Simulation summary

With r2SCAN, we obtain for Nb4Mn5Al (P4/mmm) a N(E) within ~0.4 eV of E_F of 0.485 states/eV per atom, a spin polarization ratio near the Fermi energy of 3.89 % and a largest on-site spin moment of 3.447 μB.
Calculations on Pb substituting for Sb in Y6FeSb2 (P-62m) (1 in 6) with optB88-vdW yield a N(E) within ~0.4 eV of E_F of 1.062 states/eV per atom, a spin polarization ratio near the Fermi energy of 4.58 %, a total spin magnetic moment of the cell of 0.792 μB and a largest on-site spin moment of 1.221 μB.
Calculations on Zn substituting for Mo in WC-type MoN (P-6m2) (3.7% Zn) with LDA yield a N(E) within ~0.4 eV of E_F of 0.522 states/eV per atom.
With r2SCAN+SOC, we obtain for Cs2AuCdO (P-1) a N(E) within ~0.4 eV of E_F of 0.181 states/eV per atom.
Calculations on Ru3BiO6 (#146) with HSE06 yield a N(E) within ~0.4 eV of E_F of 0.434 states/eV per atom.
With r2SCAN+D3(BJ), we obtain for Al6ZrSc2 (#191) a N(E) within ~0.4 eV of E_F of 0.339 states/eV per atom.
Calculations on a lithium-on-niobium substitution (Li_Nb) in Cr3Si-type Nb3Si (1 out of 24) with r2SCAN+SOC yield a N(E) within ~0.4 eV of E_F of 0.867 states/eV per atom.
With optB88-vdW, we obtain for Al5Si (P31m) a N(E) within ~0.4 eV of E_F of 0.432 states/eV per atom.
With optPBE-vdW, we obtain for a mercury-on-gallium substitution (Hg_Ga) in D019 GaFe3 (1 out of 6) a N(E) within ~0.4 eV of E_F of 0.883 states/eV per atom, a spin polarization ratio near the Fermi energy of -6.00 %, a total spin magnetic moment of the cell of 38.65 μB and a largest on-site spin moment of 2.189 μB.
With v2-sregTM, we obtain for SrPd3Ga (P4/nmm) a N(E) within ~0.4 eV of E_F of 0.361 states/eV per atom.
Calculations on γ′-Co3Ta with PBEsol yield a N(E) within ~0.4 eV of E_F of 1.078 states/eV per atom.
Calculations on Ta4Ti4C7N (#43) (long dopant–dopant distance) with r2SCAN+SOC yield a N(E) within ~0.4 eV of E_F of 0.284 states/eV per atom.
Calculations on In3AuMg12 (#123) with LDA yield a N(E) within ~0.4 eV of E_F of 0.431 states/eV per atom.
With PBEsol, we obtain for the neutral palladium vacancy (V_Pd) in Pd3Hf (#221) (32-atom simulation cell) (remark: doubtful) a N(E) within ~0.4 eV of E_F of 0.423 states/eV per atom.
With PBEsol, we obtain for GaRu2B (#15) a N(E) within ~0.4 eV of E_F of 0.427 states/eV per atom.
Calculations on an indium-on-molybdenum substitution (In_Mo) in Mo2WTaSe8 (#44) (1 out of 4) with LDA yield a N(E) within ~0.4 eV of E_F of 0.565 states/eV per atom.
Calculations on a neutral phosphorus-on-arsenic antisite (P_As) (site 3 of 3) in Nb5TaAs3P3 (#44) (48-atom simulation cell) with r2SCAN+SOC yield a N(E) within ~0.4 eV of E_F of 0.236 states/eV per atom.
Calculations on a sulfur-on-nitrogen substitution (S_N) (site 3 of 6) in ordered Zr0.5Ti0.5N (#99) (1 out of 24) with PBEsol yield a N(E) within ~0.4 eV of E_F of 0.412 states/eV per atom.
Calculations on the neutral magnesium vacancy (V_Mg) in ordered Ba1.5Ca0.5Mg (#123) (24-atom simulation cell) with r2SCAN yield a N(E) within ~0.4 eV of E_F of 1.158 states/eV per atom.
Calculations on the neutral niobium vacancy (V_Nb) (16-fold site) in NbBe3 (#166) (48-atom simulation cell) with PBEsol yield a N(E) within ~0.4 eV of E_F of 0.364 states/eV per atom.
With r2SCAN+SOC, we obtain for the neutral hydrogen interstitial (H_i) in ZnCs2F5 (#123) (32-atom simulation cell) (remark: doubtful: the average over energy may be far from the value at the Fermi level itself, and can even change the other way) a N(E) within ~0.4 eV of E_F of 0.469 states/eV per atom.
With HISS, we obtain for the neutral germanium vacancy (V_Ge) (site 3 of 3) in ZnCu3Ca2Ge4 (#115) (30-atom simulation cell) a N(E) within ~0.4 eV of E_F of 0.317 states/eV per atom.
With OFR2, we obtain for SnCuPd2 (#123) a N(E) within ~0.4 eV of E_F of 0.415 states/eV per atom.
With LDA, we obtain for L10 NiFe a N(E) within ~0.4 eV of E_F of 0.986 states/eV per atom, a spin polarization ratio near the Fermi energy of -2.61 % and a largest on-site spin moment of 2.321 μB. Experimentally, NiFe (alloy, Fm-3m) has an ordered moment of 2.6 μB (for Fe, neutron diffuse scattering).